Simulation summary

PBEsol predicts that Ag substituting for Mg in hcp Mg (P63/mmc) (1 in 36) has a mean distance from the doped site to its 12 nearest neighbours of 3.092 Å and a change in volume per atom of -1.573 %. HSE06 gives a (10-10)-oriented surface of wurtzite CSn (#186) (15.4 Å film with H-terminated surfaces) a theoretical band gap of 2.46 eV. optB88-vdW predicts that neutral Ti(Sb) in C2InSbTi4 (#187) (32-atom cell, chemical potentials of the pure elements) (remark: doubtful: it includes the strain energy of another functional's geometry) has a formation energy of 0.71 eV. MACE-MPA-0 (machine-learned potential) gives Pb3CdTe4 (R-3m) a lowest optical phonon at the zone centre (negative if imaginary) of 29.29 cm⁻¹. HSE06 predicts that the (001) surface of TiGeO4 (P21/c) (4.9 Å film) has an electron affinity of 4.06 eV. PBEsol gives beta-NaFeO2-type MgN2Si a volume of 10.7 Å³/atom. PBE predicts that a (100)-oriented surface of ordered Ge0.5Si0.5O2 (#4) (film 13.2 angstroms in thickness) has an electron affinity of 5.87 eV. PBEsol predicts that neutral V(Si) (next to 1 C) in CGe2Si3 (#8) (30-atom simulation cell) has a largest shift of a host atom of 0.468 Å. PBEsol predicts that beta-Si3N4 (P63/m) has a theoretical smallest direct gap of 4.205 eV. Experimentally, Si3N4 (Fd-3m) has a band gap of 4.85 eV (powder, soft X-ray emission and absorption). PBEsol gives a (100)-oriented surface of tetragonal O2Zr (film 9.0 angstroms in thickness) an ionization energy of 5.15 eV. PET-OMAD-S (machine-learned potential) gives CGeSi10 (#8) a shear modulus (Hill average) of 56.02 GPa, a Young's modulus (Hill average) of 140.4 GPa, a highest zone-centre vibration of the computed cell of 677.0 cm⁻¹, a Poisson's ratio (Hill average) of 0.253, a Vickers hardness (empirical estimate) of 8.460 GPa and a longitudinal speed of sound in a polycrystal of 7.855 km/s. PBE+D3(BJ) predicts that a nanosheet of As2Se3 (#12) (number of layers: 2) has a cleavage energy of 0.52 J/m2. PBE+D3 gives Al4AsIn8P10Sb (#8) a formation energy of -0.34 eV/atom. PBEsol gives a (0001) film of Ag2In3 (about 12 Å thick, with Sb for the outermost In) (remark: doubtful) a density of states within about 0.2 eV of the Fermi level of 0.454 states/eV per atom. PBE gives the (11-20) surface of B4N2PAs (P3m1) (5.9 Å film) (remark: doubtful: the cells may differ in a second way, such as a distortion that only some of them made, so their differences needn't come from the stated change) a theoretical band gap of 1.32 eV. PBE gives a (010)-oriented surface of Mg2PdPt (#12) (film 7.5 angstroms in thickness) a mean distance to the nearest neighbour of 2.666 Å, a distance between the film's outermost nuclei of 6.371 Å and a shortest distance between two atoms of 2.577 Å.